crystal, symmetry, system, method, remark, result, observed
Cu2HgGeTe2SSe, Cm, "+2.4% uniaxial strain along [001], other dimensions held", GGA-PBEsol, -, "density of states within about 0.2 eV of the Fermi level 0.110 states/eV per atom; energy relative to the unstrained cell 4.181 meV/atom; uniaxial stress, positive in tension 2.244 GPa", -
silver bismuth tungstate, #2, -, PET-MAD-S 1.6+D3(BJ) (machine-learned potential), without LO-TO splitting, top optical phonon 857 cm-1, -
Ba1 Fe1 O6 Ru1, #149, -, PBEsol+DMFT, -, largest lasting moment of a d shell in the paramagnet 2.886 μB; largest instantaneous moment of a d shell 3.135 μB, -
Al4 Cu1 O8 Sc1, #160, -, HSEsol, -, elastic constant C33 410.2 GPa; elastic constant C44 80.00 GPa; Poisson's ratio (Hill average) 0.296; longitudinal speed of sound in a polycrystal 8.786 km/s; transverse speed of sound in a polycrystal 4.732 km/s; elastic Debye temperature 740.8 K, -
ZB gallium(III) arsenide, -, under +2.25% shear between [001] and [110], r²SCAN, -, lowest optical phonon at the zone centre (negative if imaginary) 261.5 cm⁻¹, -
Co2 Ru1 Si2, #139, +2% equibiaxial strain in (001), r2SCAN+SOC, -, net moment 0.37 μB/atom, -
Ag1 Cu1 Se3 Si1 Te1 Zn1, #1, -, GGA-PBEsol, -, hole mass (harmonic mean over directions) 0.235 m_e; shear modulus (Hill average) 22.76 GPa; Young's modulus (Hill average) 60.89 GPa; highest zone-centre vibration of the computed cell 369.7 cm⁻¹; energy of mixing from AgCuZnSiSe4 and AgCuZnSiTe4 in the I-4 structure 10.42 meV/atom; Poisson's ratio (Hill average) 0.338, -
ordered AlP₀.₇₅As₀.₂₅, #160, -0.5% equibiaxial strain in (0001), GGA-PBEsol, without LO-TO splitting, top optical phonon 457 cm-1, -
Ag1 Ba1 In1 Zn1, #160, -, HSE12s, without LO-TO splitting, top optical phonon 151 cm-1, -
Pb2 Y1, #63, +1.5% biaxial (100) strain at constant perpendicular cell length, r²SCAN, -, density of states within about 0.2 eV of the Fermi level 0.449 states/eV per atom, -
GdTaO4, P2/c, +1.5% shear strain between [010] and [100], GGA-PBEsol, -, lowest optical phonon at the zone centre (negative if imaginary) 105.6 cm⁻¹, -
ordered Sr₂.₅Ca₀.₅Ag₂Li, #12, -, r2SCAN+SOC, doubtful: it includes the strain energy of another functional's geometry, energy of formation -0.15 eV/atom, -
Ag1 Cd1 Ge1 Na1 O4, #82, cell parameters taken from NaAgCdPbO₄, r²SCAN, -, mean distance to the nearest neighbour 2.021 Å; mean distance from the Ge site to its 4 nearest neighbours 1.796 Å, -
Mg2GaBiO6, R3, -1.5% biaxial strain in the (10-10) plane, GGA-PBEsol, -, volume 10.8 Å³/atom, -
ordered Hf₀.₅Zr₀.₅S₁.₅Te₀.₅, #8, -, rVV10, without LO-TO splitting, top optical phonon 297 cm-1, -
fluorite-type PtSn₂, -, +2.4% equibiaxial strain in (110), PET-OMAD-S (machine-learned potential), -, "energy relative to the unstrained cell 5.297 meV/atom; mean in-plane stress, positive in tension 1.886 GPa", -
O4 Sb1 Sc1, #88, -, r2SCAN+D3(BJ), -, lowest optical phonon at the zone centre (negative if imaginary) -100.4 cm⁻¹; mean electronic relative permittivity 4.642; long-wavelength refractive index (mean over directions) 2.154; birefringence (extraordinary less ordinary index) -0.073, -
Al2 Cu1 Rh1, #123, -, GAM, -, energy of formation -0.62 eV/atom, -
CaAuZn2Pb, I4mm, -, GGA-PBEsol, without LO-TO splitting, top optical phonon 160 cm-1, -
Y4MoAl3, I4/mmm, -, HISS, -, density of states within about 0.2 eV of the Fermi level 0.303 states/eV per atom, -
Ca2Os2Si2C, C2/m, -, PET-OMat-S (machine-learned potential), -, volume 17.6 Å³/atom, -
lead hafnate, #148, -, GGA-PBEsol, -, computed band gap 2.93 eV, "PbHfO3 (perovskite, Pbam): band gap = 3.4 eV (optical measurement)"
Al2 B3 P5, #44, -, GGA-PBEsol, -, energy of formation -0.31 eV/atom, -
C1 Ga1 Hf1 Mo1, #164, -, PET-OMAD-S (machine-learned potential), -, bulk modulus 161 GPa, -
ordered BeTe₀.₅Se₀.₅, #65, -, GGA-PBEsol, -, mean electron mass 0.45 m_e, -
ordered Mg₀.₅Hg₀.₅SnAs₁.₅P₀.₅, #1, -, LAK, -, computed smallest direct gap 0.622 eV, -
Mn3 Ni1, #221, -, GGA-PBEsol, doubtful, bulk modulus 298 GPa, -
Mg1 Se1 Te2 Zn2, #156, +2.4% uniaxial strain parallel to [0001], r²SCAN, -, mean lattice thermal conductivity at 300 K 6.503 W/(m K); lattice thermal conductivity across the c axis at 300 K 6.586 W/(m K); lattice thermal conductivity along the c axis at 300 K 6.336 W/(m K); mean lattice thermal conductivity at 300 K with a single isotope of each element 6.723 W/(m K), -
Al1 O3 Si1, #162, -, rMS-RPBEl, -, hole mass (harmonic mean over directions) 0.840 m_e, -
vanadium dioxide, #225, cell parameters taken from CrO₂, LDA, -, density of states within about 0.2 eV of the Fermi level 0.658 states/eV per atom; mean Fermi velocity 1.493 10⁵ m/s; spin polarisation near the Fermi level 99.99 %; largest spin moment on one atom 0.992 μB, -
CdHgC4N4Se2S2, C2, -, GGA-PBEsol, -, transverse speed of sound in a polycrystal 0.919 km/s; elastic Debye temperature 107.6 K, -
full-Heusler Co₂MnGa, -, "[110] axis strained by +1.6%, remaining dimensions unchanged", optB86b-vdW, -, net moment 1.02 μB/atom, "unstrained Co2MnGa (L21, Fm-3m): saturation moment per atom = 1.01 μB (spontaneous magnetisation at 4.2 or 5 K)"